Simulation summary

* α′-Ag3In (Pm-3m): GGA-PBEsol density of states within about 0.2 eV of the Fermi energy 0.290 states/eV per atom, ΔE (vs. Cm phase) -56.35 meV atom⁻¹
* HfCrN2 (Pmm2): GGA-PBEsol density of states within about 0.2 eV of the Fermi energy 0.222 states/eV per atom, Fermi velocity averaged over the Fermi surface 2.346 10⁵ m/s
* CoNiSe2 (P-3m1), -1% isotropic strain within the (0001) plane: r2SCAN meta-GGA density of states within about 0.2 eV of the Fermi energy 0.760 states/eV per atom, Fermi velocity averaged over the Fermi surface 3.437 10⁵ m/s
* Hg2BiBr (P3m1): SCAN density of states within about 0.2 eV of the Fermi energy 0.392 states/eV per atom, Fermi velocity averaged over the Fermi surface 6.170 10⁵ m/s
* ordered Zr0.4Ti0.6N (I4/mmm), +0.75% isotropic strain within the (001) plane: revPBE density of states within about 0.2 eV of the Fermi energy 0.427 states/eV per atom
* WReSe4 (P-6m2), at 1 GPa: rVV10 (remark: doubtful: a missing or small moment may come from starting with too little spin, or none) density of states within about 0.2 eV of the Fermi energy 0.658 states/eV per atom
* TaMoN2 (P-3m1): GGA-PBE density of states within about 0.2 eV of the Fermi energy 0.389 states/eV per atom, Fermi velocity averaged over the Fermi surface 6.179 10⁵ m/s
* C15 Ni2Y: GGA-PBE density of states within about 0.2 eV of the Fermi energy 0.558 states/eV per atom, polycrystalline shear modulus in the Voigt-Reuss-Hill approximation 51.53 GPa, polycrystalline Young's modulus (Hill) 136.2 GPa, elastic constant C11 184.1 GPa, elastic constant C12 99.19 GPa, elastic constant C44 58.64 GPa
* TiWTe4 (P-6m2), in the unit cell of NbWTe4: r2SCAN+rVV10 density of states within about 0.2 eV of the Fermi energy 0.240 states/eV per atom
* NbSiC2 (P63mc): rev-vdW-DF2 density of states within about 0.2 eV of the Fermi energy 0.453 states/eV per atom
* AgGeN (P63mc): GGA-PBE (remark: doubtful) density of states within about 0.2 eV of the Fermi energy 0.046 states/eV per atom
* Au4Ag (C2/m), +1% [010] uniaxial strain: GGA-PBE density of states within about 0.2 eV of the Fermi energy 0.270 states/eV per atom
* LaAg2 (Imma), +3% biaxial strain in (010), no Poisson relaxation: r2SCAN meta-GGA density of states within about 0.2 eV of the Fermi energy 0.863 states/eV per atom, strain energy per atom 21.53 meV atom⁻¹, avg. in-plane stress (+ = tension) 4.311 GPa
* rock-salt VC: DFT-LDA density of states within about 0.2 eV of the Fermi energy 0.533 states/eV per atom, Fermi velocity averaged over the Fermi surface 4.881 10⁵ m/s
* bcc Fe: GGA-PBE density of states within about 0.2 eV of the Fermi energy 0.950 states/eV per atom, Fermi velocity averaged over the Fermi surface 3.912 10⁵ m/s, spin polarisation of the electronic states near the Fermi level 42.28 %, elastic constant C11 264.1 GPa, elastic constant C12 145.6 GPa, largest local magnetic moment (spin contribution) 2.296 μB; vs measured: C11 = 237 GPa (α, single crystal), C12 = 140 GPa (α, 298 K), ordered moment = 2.2 μB (for Fe, neutron scattering)
* cubic Laves phase LaAl2: r2SCAN meta-GGA density of states within about 0.2 eV of the Fermi energy 0.582 states/eV per atom, polycrystalline shear modulus in the Voigt-Reuss-Hill approximation 49.25 GPa, polycrystalline Young's modulus (Hill) 119.8 GPa, elastic constant C11 147.3 GPa, elastic constant C12 32.15 GPa, elastic constant C44 44.37 GPa; vs measured: C11 = 144 GPa
* Ga4Sb3Bi (P-43m), +0.8% isotropic strain within the (001) plane: DFT-LDA density of states within about 0.2 eV of the Fermi energy 0.026 states/eV per atom
* RhPtCuAl (F-43m), at a pressure of 6 GPa: GGA-PBE density of states within about 0.2 eV of the Fermi energy 0.729 states/eV per atom, Fermi velocity averaged over the Fermi surface 3.809 10⁵ m/s
* Ni4HfZrSi4 (Cmmm), +1% [010] uniaxial strain: rSCAN density of states within about 0.2 eV of the Fermi energy 0.520 states/eV per atom
* Ru2IrNi (Pmm2): GGA-PBE density of states within about 0.2 eV of the Fermi energy 1.281 states/eV per atom, Fermi velocity averaged over the Fermi surface 2.952 10⁵ m/s
* AlAgCu2 (P2/m): GGA-PBEsol density of states within about 0.2 eV of the Fermi energy 0.295 states/eV per atom, Fermi velocity averaged over the Fermi surface 9.190 10⁵ m/s
* ZrMoN2 (P-3m1): WC (remark: doubtful) density of states within about 0.2 eV of the Fermi energy 0.322 states/eV per atom
* AlSb (Pmmn), -0.8% isotropic strain within the (100) plane: GGA-PBEsol density of states within about 0.2 eV of the Fermi energy 0.471 states/eV per atom, Fermi velocity averaged over the Fermi surface 7.277 10⁵ m/s, strain energy per atom 0.789 meV atom⁻¹, avg. in-plane stress (+ = tension) -0.805 GPa
* MoP (P-6m2), -2.4% biaxial strain in the (0001) plane, other dimensions held: WC density of states within about 0.2 eV of the Fermi energy 0.343 states/eV per atom, Fermi velocity averaged over the Fermi surface 6.890 10⁵ m/s, strain energy per atom 26.15 meV atom⁻¹, avg. in-plane stress (+ = tension) -13.12 GPa